DFT results

Cu, (0001)-oriented film, about 13 Å thick, with Pd for the outermost Cu by PBE → work function 5.17 eV
calcium indium nitride Ca₄In₂N (I4₁/amd, no. 141), neutral missing N atom, 28-atom cell by PBEsol → mean outward shift of the defect site's first shell of neighbours 0.119 Å, largest shift of a host atom 0.181 Å
TiRuO4 (P-421m) by PBE → density of states within about 0.4 eV of the Fermi level 0.528 states/eV per atom, shear modulus (Hill average) 92.72 GPa, Young's modulus (Hill average) 245.5 GPa, elastic constant C11 295.2 GPa, elastic constant C12 218.6 GPa, elastic constant C13 188.2 GPa
Bi₆Se₂STe₆, freestanding sheet by MACE-MPA-0 (machine-learned potential) (remark: doubtful: the cell and its end members may not have kept one structure) → energy of mixing from Bi2SeTe2 and Bi2STe2 as such sheets 2.225 meV/atom
akimotoite (MgSiO₃) (R-3, no. 148), (11-20) surface, 7.1 Å film by r2SCAN (remark: doubtful: it includes the strain energy of another functional's geometry) → surface energy 1.56 J/m2
Ni, (10-10) film, about 9 Å thick, with Cu for the outermost Ni by PBE → magnetic moment 0.42 μB/atom
defect chalcopyrite CdAl2Te4 (I-4), neutral Te-on-Al antisite (site 1 of 2), 35-atom cell by PBE → mean outward shift of the defect site's first shell of neighbours 0.374 Å, largest shift of a host atom 0.434 Å
titanium oxide TiO (P-62m, no. 189) by MACE-MPA-0 (machine-learned potential) → volume 10.3 Å³/atom [measured: TiO (Fm-3m): volume = 9.11 Å³/atom (diffraction)]
Al6P4SbAs (Cm), (010) surface, 11.9 Å film by PBEsol → surface energy 0.97 J/m2
indium gallium aluminum oxide In₂GaAlO₆ (P-6m2, no. 187), neutral Al antisite on the In site, 30-atom cell by HSE06@PBE → calculated widest gap near the Fermi level 3.373 eV, calculated gap between filled and empty levels 3.373 eV
bismuth niobium telluride BiNbTe₄ (Imma, no. 74), (110) surface, 11.4 Å film by PBEsol → work function 4.99 eV
Ge₅Si₃ (P3m1, no. 156), Bi-on-Ge substitution (site 4 of 5), 1 in 45 by PBE (remark: doubtful) → substitution energy 1.34 eV
SiGe (P-6m2, no. 187), In-on-Si substitution, 1 in 18 by PBE → substitution energy 0.89 eV
beta-NaS(11-20) surface, 11.2 Å film by PBEsol → surface energy 0.43 J/m2
Hg₂STe (P-4m2, no. 115), Br-on-S substitution, under -0.5% of biaxial strain in the (001) plane, 12.5% Br by PBE+D3(BJ) → calculated gap between filled and empty levels 0.000 eV
Pt₃TeSSe₄ (Cm, no. 8) by PBE+D3(BJ) → mean distance from S to its 3 nearest neighbours 2.441 Å, mean distance from Te to its 3 nearest neighbours 2.639 Å
intermetallic Mo₂CoAl (F-43m, no. 216) by PBE → density of states within about 0.4 eV of the Fermi level 0.905 states/eV per atom
ZrMoTeO₈ (P3m1, no. 156), freestanding sheet, 2 layers by PBE (remark: doubtful) → ionization potential 9.12 eV
aluminum fluoride AlF₃ (Pm-3m, no. 221) by PBE → volume 12.2 Å³/atom [measured: AlF3 (R-3c): volume = 10.90 Å³/atom (diffraction)]
B₂O₃ (R-3c, no. 167), freestanding sheet, 2 layers by rev-vdW-DF2 → ionization potential 7.32 eV
zinc-blende CdS (F-43m), (110) surface, 12.4 Å film by PBE → ionization potential 5.98 eV [measured: CdS (phase not stated): ionisation energy = 6.7 eV (single crystal, (110) face, 1x1 surface)]
Sc₂Ge₂Te₅ (P-3m1, no. 164) by rev-vdW-DF2 → lattice constant a 4.167 Å, lattice constant c 17.08 Å
indium scandium aluminum nitride In₂ScAlN₄ (Cm, no. 8), (010) surface, 5.2 Å film by r2SCAN → ionization potential 4.80 eV
LiAlPI (R3m, no. 160) by PBE → mean Fermi velocity 2.382 10⁵ m/s